[PET-OMAD-S+D3(BJ) (machine-learned potential)] rocksalt magnesium telluride, +0.5% (001) biaxial strain: cell volume per atom = 25 Å³ per atom; vs observed: unstrained MgTe (P63mc): volume = 32.42 Å³/atom (diffraction)
[DFT-LDA] TiMo intermetallic (Cmmm), at 16 gigapascals: cell volume per atom = 14 Å³ per atom
[rev-vdW-DF2] Pb₂ZnTe₃ (lead zinc telluride) (I4̄m2): cell volume per atom = 41 Å³ per atom
[MACE-MPA-0+D3(BJ) (machine-learned potential)] TlNbC₂ (thallium niobium carbide) (P6₃mc): cell volume per atom = 16 Å³ per atom
[DFT (PBEsol)] IrCoSi₄ (iridium cobalt silicide) (R3̄m), at 2 gigapascals: cell volume per atom = 14 Å³ per atom
[DFT (PBEsol)] ordered CoGe₀.₅Si₀.₅ (P2₁), under uniaxial strain of +2% in the [100] direction: cell volume per atom = 11 Å³ per atom
[PET-OMat-S (machine-learned potential)] NaLiS2 (P3m1): cell volume per atom = 20 Å³ per atom
[EAM (force field)] Fe₂Pt₃Ni₃ intermetallic (Cmmm): cell volume per atom = 12 Å³ per atom
[SevenNet-0+D3(BJ) (machine-learned potential)] ordered BaZr₀.₅Ti₀.₅O₃ (Pmm2), -2% (001) biaxial strain: cell volume per atom = 14 Å³ per atom
[MACE-MPA-0 (machine-learned potential)] LaYGa₂O₆ (lanthanum yttrium gallium oxide) (R32): cell volume per atom = 12 Å³ per atom
[PBE+D3] LiNbO3-type ZnGeO3 (R3c), +2% biaxial strain in the (0001) plane: cell volume per atom = 10 Å³ per atom
[PET-OMat-S (machine-learned potential)] PtNi₃Ge₂Si₂ (Pm): cell volume per atom = 14 Å³ per atom
[DFT (PBEsol)] CdSiMoO₆ (P312), under uniaxial strain of +2.4% in the [11̄00] direction: cell volume per atom = 11 Å³ per atom
[EAM (force field)] L12 FeNi₃, under uniaxial strain of +1.5% in the [111] direction: cell volume per atom = 10 Å³ per atom; vs observed: unstrained FeNi3 (Pm-3m): volume = 11.14 Å³/atom (diffraction)
[DFT (PBEsol)] Sr2HgOsO6 (Fm-3m): cell volume per atom = 14 Å³ per atom
[DFT (PBEsol)] PtVSi (platinum vanadium silicide) (F4̄3m): cell volume per atom = 15 Å³ per atom